DFT results

Substitutional Y on the La site in La2FeSnO6 [No. 148] (on 1 of 6 sublattice sites) was studied in HSE12s (remark: not the ground state; doubtful), where its calculated largest eigenvalue gap in the neighborhood of the Fermi level equals 3.365 eV.
Within r2SCAN, Y8As3Te4Se [No. 166] is found to have an average DOS within approximately ±0.4 eV of the Fermi level of 0.380 states/eV per atom.
The (100) surface plane of ordered Cd0.5Hg0.5S [No. 115] (film thickness 14.5 Å) was studied in HSE06, where its ionization potential equals 6.27 eV.
Within LDA, AlInGa4SeS5 [No. 8] is found to have an electron effective mass of 0.19 m_0.
The (10-10) surface plane of lead(II) selenide (PbSe) [No. 194] (film thickness 7.3 Å) was studied in PBEsol, where its calculated lowest direct bandgap equals 0.437 eV. As measured, bulk PbSe (rocksalt, Fm-3m) has a smallest direct gap of 0.29 eV (300 K, direct).
Within HSE06, epsilon-FeSi [P213] is found to have a calculated largest eigenvalue gap in the neighborhood of the Fermi level of 1.495 eV and a calculated highest occupied to lowest unoccupied eigenvalue gap of 1.495 eV. In the lab, FeSi (P213) shows a band gap of 0.06 eV (B20 cubic chiral, single crystal, electrical resistivity).
The (110) surface plane of IrCoCuAl [No. 216] (film thickness 6.2 Å) was studied in r2SCAN, where its magnetic moment equals 0.45 μ_B/atom.
Within OFR2, the (100) surface plane of SrPdZnSn2 [No. 129] (film thickness 9.1 Å) is found to have a vacuum work function of 3.85 eV.
Within SOGGA, the (11-20) surface plane of MgNi4P2 [No. 166] (film thickness 7.5 Å) (remark: doubtful: it includes the strain energy of another functional's geometry) is found to have a surface energy of 1.71 J m⁻².
Substitutional Bi on the Sn site in CdGa2SnO6 [No. 15] (on 1 of 4 sublattice sites) was studied in r2SCAN+D3(BJ)-ATM, where its total spin moment ms of the cell equals 0.976 Bohr magnetons and its maximum spin magnetic moment on a single atom equals 0.207 Bohr magnetons.
Within PBEsol, a thin (001)-oriented layer of Ti3In (thickness ≈ 10 Å, indexed as {10-10} in the underlying hexagonal cell, Al substituted for the outermost In) is found to have a vacuum work function of 4.04 eV.
Within r2SCAN, CaAu5Ge2 [No. 71] is found to have a calculated Eg of 0.00 eV.
Y4Au4Si3Ge [Cm] was studied in r2SCAN, where its K0 equals 100 GPa.
Within rev-vdW-DF2, a two-dimensional structure of WMo2ReSe8 [No. 6] (thickness of 3 layers) is found to have an average DOS within approximately ±0.2 eV of the Fermi level of 0.482 states/eV per atom.
The (100) surface plane of MgAl2GeN4 [No. 121] (film thickness 11.3 Å) was studied in PET-OMat-S (machine-learned potential), where its surface energy equals 3.33 J m⁻².
Within HSE06, substitutional Hg on the Cu site (site 1 of 2) in copper selenophosphate (Cu3PSe4) [No. 31] (16.7% Hg-doped) is found to have a calculated largest eigenvalue gap in the neighborhood of the Fermi level of 0.354 eV and a calculated highest occupied to lowest unoccupied eigenvalue gap of 0.000 eV. Measurements on undoped Cu3PSe4 (Pmn21) find a band gap of 1.35 eV (optical band gap).
Within PBEsol, Hf4Mn2Fe3Co3 [P-1] is found to have a heat of formation of -0.35 eV per atom.
Al3GaSb3As [No. 160] was studied in r2SCAN, where its electron effective mass equals 0.14 m_0.
The (110) surface of NiAlP [F-43m] (11.5 Å film) was studied in LDA (remark: doubtful: it includes the strain energy of another functional's geometry), where its surface energy equals 1.42 J m⁻².
Within r2SCAN+rVV10, the (100) surface of YMnFeGe2 [I-4m2] (3.9 Å film) is found to have a vacuum work function of 4.18 eV.
Within LC-ωPBE, substitutional H on the O site in germanium(II) oxide (GeO) [No. 29] (on 1 of 16 sublattice sites) (remark: doubtful) is found to have a calculated largest eigenvalue gap in the neighborhood of the Fermi level of 5.610 eV.
Within PBEsol, the (001) surface plane of IrAl3 [No. 63] (film thickness 12.7 Å) is found to have an average DOS within approximately ±0.2 eV of the Fermi level of 0.423 states/eV per atom.
AgCuGa4 [No. 123] was studied in MACE-MPA-0 (machine-learned potential), where its K0 equals 61 GPa.
CaMgGa2 [No. 225] was studied in PET-OMAD-S (machine-learned potential), where its polycrystalline P-wave velocity equals 4.059 km/s, its transverse elastic wave velocity in the polycrystal equals 2.131 km/s and its Debye temperature from elastic constants equals 259.6 K.